DFT results

1. PbTiO3 [R3m]: GW (G0W0 from PBE) computed band gap 3.94 eV
2. SnSi3O8 [C2]: LAK computed band gap 4.23 eV
3. PdNiSi2 [Pm]: PBE computed band gap 0.00 eV
4. ZrNBr, sheet, -1% biaxial strain in its plane: HSE06@PBE computed band gap 3.25 eV
5. HfPtS4 [P2/m, monoclinic]: HSE06@PBE computed band gap 1.30 eV
6. SnGeO4 [Pmn21, orthorhombic], -0.8% biaxial strain in the (001) plane: PBE computed band gap 0.77 eV
7. PbBi2SnO6 [R32], at 2.5 GPa: PBE0@PBE computed band gap 2.26 eV
8. 2H-tungsten(IV) selenide [P63/mmc, hexagonal], -2.4% uniaxial strain along [0001]: LDA (VWN) computed band gap 0.71 eV [measured: unstrained WSe2 (2H, P63/mmc): band gap 1.2 eV (bulk, indirect)]
9. WMoS2Se2 [P3m1, trigonal], +1% biaxial strain in the (0001) plane: r2SCAN+rVV10 computed band gap 0.27 eV [measured: WMoS2Se2 (alloy, P63/mmc): optical gap 1.74 eV (nanostructure, UV-Vis absorbance)]
10. RuIr2Co [C2/m, monoclinic], +0.8% biaxial strain in the (001) plane: WC computed band gap 0.00 eV
11. W3MoTe8 [P-6m2, hexagonal]: WC computed band gap 0.73 eV
12. GeBi3SbTe7 [P3m1, trigonal], at 1 GPa: LDA computed band gap 0.30 eV
13. Re2STe3 [P-3m1, trigonal]: LDA computed band gap 0.00 eV
14. PbHfNP, nanosheet, +1.5% biaxial strain in its plane: PBE computed band gap 0.00 eV
15. MnP-type iridium monosilicide [Pnma, orthorhombic]: PBE computed band gap 0.00 eV
16. GaAl2As3 [P3m1]: PBE0@PBE computed band gap 2.55 eV
17. Sn2S3Te [C2], at 1.5 GPa: GW (G0W0 from PBE) computed band gap 2.03 eV
18. SrPbTa2O6 [Fm-3m, cubic]: r2SCAN computed band gap 0.00 eV
19. Cd5S2SeTe2 [R3m, rhombohedral]: HSE06 computed band gap 0.86 eV
20. Heusler TiNi2Ga [Fm-3m, cubic], on the lattice of TiNi2Al: PBEsol computed band gap 0.00 eV
21. HfZrSnO6 [P3m1]: r2SCAN computed band gap 2.89 eV
22. HfSTe, nanosheet: HSE06 computed band gap 0.40 eV
23. BaSrHfSnO6 [Pmmm, orthorhombic], +1.6% uniaxial strain along [010]: HSE06@PBE computed band gap 5.15 eV
24. Mo2Se3Te [P3m1, trigonal], P3m1 order with 15% unlike pairs: HSE06@PBE computed band gap 0.81 eV [measured: Mo2Se3Te (alloy, P63/mmc): optical gap 1.42 eV (1 layer, photoluminescence peak)]